Simulation summary

1. Cr4NiGaS8 (F-43m, no. 216): r²SCAN (remark: doubtful: the run may have ended in a false, metastable or unconverged electronic or spin state; without LO-TO splitting) highest Γ-point phonon frequency 559 cm-1
2. Sc2Ni2Ge3 (Cmcm, no. 63), -1.5% biaxial strain parallel to (001), zero out-of-plane strain: r²SCAN density of states within about 0.4 eV of the Fermi energy 0.426 states/eV per atom, strain energy per atom 6.684 meV atom⁻¹, average in-plane stress (tensile positive) -4.723 GPa
3. ZnPbP2 (Aem2): PET-OMat-S (machine-learned potential) Hill shear modulus 29.58 GPa, VRH-averaged elastic modulus E 75.18 GPa, ν_VRH 0.271, longitudinal sound speed in the polycrystalline material 4.084 km s⁻¹, speed of sound (shear waves, polycrystal) 2.290 km s⁻¹, elastic Debye temperature θ_D 260.8 K
4. Au2ClF3 (P-1, no. 2): mBEEF (remark: doubtful: it includes the strain energy of another functional's geometry) total energy with respect to the C2 configuration with 50% unlike-atom pairs -58.28 meV atom⁻¹
5. Hf3ZrC2 (Pm, no. 6): PBEsol density of states within about 0.4 eV of the Fermi energy 0.531 states/eV per atom, ΔE relative to the R-3m configuration 0.061 meV atom⁻¹
6. IrRh6Zn (P4/mmm, no. 123): LDA (remark: doubtful: the average over energy may be far from the value at the Fermi level itself, and can even change the other way) density of states within about 0.2 eV of the Fermi energy 0.988 states/eV per atom
7. LaCo2Ga2 (P4/nmm, no. 129): PET-OMat-S (machine-learned potential) Hill shear modulus 23.33 GPa, VRH-averaged elastic modulus E 64.93 GPa, elastic stiffness c11 142.4 GPa, elastic stiffness c12 70.06 GPa, elastic stiffness c13 87.47 GPa, elastic stiffness c33 126.1 GPa
8. nickel germanide (F-43m, no. 216): LDA atomic volume 17.4 A^3/atom [expt.: NiGe (Pnma): volume = 13.40 Å³/atom (diffraction)]
9. Ag3Pd2Sn (C2, no. 5): r²SCAN density of states within about 0.2 eV of the Fermi energy 0.324 states/eV per atom
10. YScN2 (C2), +2% biaxial strain in the (010) plane: vdW-DF-cx calculated band gap E_g 0.00 eV
11. Mg2GeO4 (Fd-3m), at 10 GPa: DD-RSH-CAM calculated band gap E_g 7.74 eV [expt.: Mg2GeO4 (spinel, Fd-3m): optical gap = 5.1 eV (film, spectroscopic ellipsometry)]
12. Mn7Ni (Pmmm, no. 47): MACE-MPA-0 (machine-learned potential) E_f 0.00 eV per atom
13. Ag6Pd (R-3): EAM (force field) lowest zone-centre optic mode frequency (negative when imaginary) 91.71 cm-1
14. ZrMnIrGe (F-43m, no. 216): HSE06 calculated band gap E_g 1.51 eV
15. Fe5Co4Mn (P4/mmm, no. 123): PBEsol crystallographic density D_x 8.668 g/cm3, average nearest-neighbor distance ⟨d_NN⟩ 2.417 angstrom, unit cell dimension a 2.790 angstrom, cell length c 14.02 angstrom, ⟨d_NN⟩ (Mn site, 8-fold coordination) 2.413 angstrom
16. Ti3Pt2NiSi3 (Imm2, no. 44): SCAN conduction-band effective mass 1.49 m_0